Task: estimate the GAM result for Mg₂YGa₄(100) surface (space group C2/c) (t_film = 8.1 Å).
Answer: calculated E_g 0.00 eV

Q: What does GGA-PBEsol give for Ca_Y (15-fold site) in Y₅AgZn₂ (space group Fmmm) (substitution level 1/20)?
A: The energy of substitution is 0.23 eV.

Q: What does DD-r2SCANH give for Te_S in Fr₂MgS₂ (space group Ibam) (substitution level 1/12)?
A: The calculated largest spacing between adjacent energy levels near the Fermi level is 4.082 eV and the calculated HOMO-LUMO energy gap ΔE_HL is 4.082 eV.

Task: estimate the r2SCAN+SOC result for RhCu₅(010) surface (space group C2/m) (t_film = 5.4 Å).
Answer: D(E) averaged from about 0.2 eV below to about 0.2 eV above E_F 0.572 states/eV per atom

Q: What does SCAN+rVV10 give for C substituting for S in GeS2 (space group P42/nmc) (1 in 16)?
A: The energy of substitution is 4.62 eV.

Task: estimate the r2SCAN+D4 result for v_Cu⁰ (next to 1 Ca, 12 Cu and 1 Si) in CaCu₁₁Si (space group P1̄) (periodic cell with 26 atoms).
Answer: D(E) averaged from about 0.4 eV below to about 0.4 eV above E_F 0.310 states/eV per atom

Q: What does HSE give for Bi_Si in Si (space group Ia3̄) (Bi doping level: 6.25%)?
A: The calculated HOMO-LUMO energy gap ΔE_HL is 0.000 eV.

Q: What does EAM (force field) give for Ta₁₀W(100) surface (space group C2/m) (t_film = 17.5 Å)?
A: The γ_surf is 2.48 J m⁻².

Task: estimate the GGA-PBEsol result for Ti₂In₃Al₃ (space group Pmmm).
Answer: volume per atom 17.9 Å³/atom

Task: estimate the r2SCAN+SOC result for Nb (space group Fd3̄m).
Answer: volume per atom 18.7 Å³/atom
In the lab, Nb (Im-3m) shows a volume of 18.56 Å³/atom (diffraction).

Q: What does HSE03 give for CaPt₃B (space group Pm)?
A: The D(E) averaged from about 0.4 eV below to about 0.4 eV above E_F is 0.290 states/eV per atom.

Q: What does DD-r2SCANH give for Ag_Cu in 2H-YCuO₂ (substitution level 1/8)?
A: The calculated largest spacing between adjacent energy levels near the Fermi level is 4.421 eV and the calculated HOMO-LUMO energy gap ΔE_HL is 4.421 eV.
In the lab, undoped YCuO2 (phase not stated) shows an optical gap of 3.5 eV.

Task: estimate the MS0 result for a neutral Ti vacancy (12-fold site) in Ti4Co7Ge3Si3 (space group R3m) (34-atom cell).
Answer: D(E) averaged from about 0.4 eV below to about 0.4 eV above E_F 0.486 states/eV per atom

Task: estimate the TM result for an ultrathin sheet of CoI₃ (space group R3̄) (1L) (remark: doubtful: it includes the strain energy of another functional's geometry).
Answer: enthalpy of formation -0.40 eV/atom

Task: estimate the r2SCAN+D3(BJ) result for an ultrathin sheet of HfSHBr (space group R3m) (2-layer-thick film).
Answer: calculated minimum direct energy gap 1.235 eV

Q: What does HSE give for Cd3Se2Te (space group I-4m2)?
A: The lattice parameter along the a axis is 4.452 angstrom and the cell parameter along the c axis is 18.78 angstrom.

Q: What does r2SCAN+D3(BJ) give for P substituting for S (site 3 of 3) in Hf2PtS6 (space group P-3m1) (1 in 24)?
A: The energy of substitution is 2.98 eV.

Task: estimate the HSE result for Mg₄ZnIn₅ (space group P1̄).
Answer: D(E) averaged from about 0.4 eV below to about 0.4 eV above E_F 0.340 states/eV per atom

Task: estimate the GGA-PBEsol result for Zr_Y⁰ in Y₂ZrZn₃ (space group P3̄m1) (periodic cell with 36 atoms).
Answer: D(E) averaged from about 0.4 eV below to about 0.4 eV above E_F 0.916 states/eV per atom

Task: estimate the HISS result for a neutral Ta-on-As antisite (8-fold site) in TaAs2 (space group C2/m) (36-atom cell).
Answer: calculated HOMO-LUMO energy gap ΔE_HL 0.131 eV

Task: estimate the GW (G0W0 from r2SCAN) result for N_O (site 1 of 3) in CdGa₂O₄ (space group Ama2) (substitution level 1/24).
Answer: calculated largest spacing between adjacent energy levels near the Fermi level 1.915 eV and calculated HOMO-LUMO energy gap ΔE_HL 1.915 eV
In the lab, undoped CdGa2O4 (Fd-3m) shows a band gap of 3.5 eV (powder, diffuse reflectance).

Task: estimate the r2SCAN+D3(BJ) result for MnRuSe₂ (space group P4̄m2) (remark: doubtful).
Answer: D(E) averaged from about 0.2 eV below to about 0.2 eV above E_F 0.457 states/eV per atom, Fermi-surface average of v_F 3.978 10⁵ m/s, degree of spin polarisation around E_F 20.98 % and largest local spin magnetic moment μ_spin 3.411 μ_B

Q: What does GGA-PBEsol give for Sn_Si in CaLaGaSi (space group Amm2) (substitution level 1/7)?
A: The energy of substitution is -0.04 eV.

Task: estimate the GGA-PBEsol result for SrCu₄Sn₂(101) surface (space group I4/mcm) (t_film = 8.4 Å).
Answer: γ_surf 1.04 J m⁻²

Task: estimate the optPBE-vdW result for SnTe₅(100) surface (space group P2/m) (t_film = 21.9 Å) (remark: doubtful: it includes the strain energy of another functional's geometry).
Answer: γ_surf 0.39 J m⁻²

Task: estimate the r2SCAN+D3(BJ) result for an ultrathin sheet of Hf₂Pt₃S₇Se₃ (space group Cm) (1L).
Answer: m_e* 0.51 m_0

Task: estimate the r²SCAN result for v_Fe⁰ (site 6 of 6) in MnFe₁₄Ge (space group Cmmm) (periodic cell with 32 atoms) (remark: doubtful: the result may have an error that comes from the set-up or the analysis).
Answer: mean radial shift ⟨Δr⟩ of the defect's first neighbours (negative if inward) -0.052 angstrom

Task: estimate the HSE result for the (100) surface of ZrTi2SiO8 (space group Cmmm) (9.5 Å film).
Answer: EA 4.79 eV

Task: estimate the GGA-PBEsol result for Ge₂TeS₃ (space group C2).
Answer: volume per atom 26.2 Å³/atom

Task: estimate the HSE03 result for Ba₂MnO₄(001) surface (space group I4/mmm) (t_film = 13.1 Å) (remark: not the ground state).
Answer: largest local spin magnetic moment μ_spin 2.741 μ_B

Task: estimate the GGA-PBEsol result for Pt_Hf⁰ in Hf₂Pt₉Bi (space group P4/mmm) (periodic cell with 24 atoms).
Answer: D(E) averaged from about 0.4 eV below to about 0.4 eV above E_F 0.611 states/eV per atom

Q: What does HSE give for TaAsO₅ (space group P4/n)?
A: The calculated minimum direct energy gap is 5.917 eV.